Calculated properties

akimotoite (MgSiO₃)
functional: MACE-MPA-0 (machine-learned potential)
energy of formation: -2.86 eV/atom
experiment: formation enthalpy = -1509 kJ/mol (akimotoite, 298 K)

CuPt-ordered GaAs₀.₅Sb₀.₅ [R3m]
functional: PBE
mean distance to the nearest neighbour: 2.549 Å
lattice constant a: 4.240 Å
lattice constant c: 20.78 Å
mean distance from the Ga site to its 4 nearest neighbours: 2.598 Å

tetragonal NaMgAs [P4/nmm], -1.5% biaxial strain in the (001) plane
functional: PBEsol
remark: without LO-TO splitting
top optical phonon: 315 cm-1

Ag2CO3 [P21/m]
functional: PBEsol
energy of formation: -0.77 eV/atom
experiment: formation enthalpy = -506.14 kJ/mol (298 K)

rutile SnO₂ [P4₂/mnm], +0.75% uniaxial strain along [100]
functional: PBE
volume: 12.9 Å³/atom
experiment: unstrained SnO2 (P42/mnm): volume = 11.91 Å³/atom (diffraction)

orthorhombic ordered CdS₀.₂₅Te₀.₇₅ [Pmm2]
functional: PBE0
calculated band gap: 2.07 eV

rhombohedral YSc₂In₂N₅ [R3̄m], -1% biaxial strain in the (0001) plane
functional: PBE
strain normal to the (0001) plane: 0.530 %

rhombohedral Mg₂PI [R3m], on the lattice of Mg2PBr
functional: PBE+D3
calculated smallest direct gap: 1.439 eV

trigonal Cd₂SnSe₃ [P3̄m1]
functional: PBE
calculated band gap: 0.00 eV

orthorhombic GaAl₂P₂Sb [Imm2]
functional: vdW-DF
energy of formation: -0.50 eV/atom

triclinic SiO₂ [P1], +1% biaxial strain in the (001) plane
functional: LDA
mean electron mass: 2.29 m_e
experiment: SiO2 (amorphous): electron mass = 0.5 m_e (film, tunnelling effective mass, thermally grown thin oxide, Fowler-Nordheim tunnelling)

tetragonal Mn₄Al₆WO₁₆ [I4̄]
functional: r2SCAN
largest spin moment on one atom: 4.530 μB

tetragonal SnPbSi₆ [P4̄2m], on the lattice of SnGeSi6
functional: MACE-MPA-0 (machine-learned potential)
bulk modulus: 103 GPa

MoPtS4 [P-6m2]
functional: PBE
density of states within about 0.2 eV of the Fermi level: 0.498 states/eV per atom

tetragonal Zr₂N₂O [I4/mmm]
functional: MACE-MPA-0 (machine-learned potential)
bulk modulus: 131 GPa

HfTiO4 [P-4m2], on the lattice of HfZrO4
functional: PBE
lowest optical phonon at the zone centre (negative if imaginary): -163.2 cm⁻¹

Al2NP [P-6m2]
functional: PBE+D3(BJ)
mean electron mass: 0.13 m_e

hexagonal ordered W₀.₂₅Mo₀.₇₅S₂ [P6̄m2]
functional: rSCAN
remark: doubtful
mean electron mass: 0.71 m_e

monoclinic AgVGe₂O₆ [C2/c]
functional: r2SCAN
net moment: 0.20 μB/atom

monoclinic SbAs [P2/m]
functional: MACE-MPA-0 (machine-learned potential)
energy relative to the R3m order: 18.42 meV/atom

P-Ti₃AlC
functional: rSCAN
energy of formation: -0.69 eV/atom

Sn₃GeSSe₂Te, nanosheet, on the lattice of Pb3GeSSe2Te
functional: HSE06
calculated smallest direct gap: 1.414 eV

tetragonal NaBrF [I4/mmm], at 3 GPa
functional: GW (G0W0@PBE)
calculated smallest direct gap: 3.608 eV

monoclinic ordered Sn₀.₂₅Ge₀.₁₂₅Si₀.₆₂₅ [Cm]
functional: r2SCAN
volume: 23.7 Å³/atom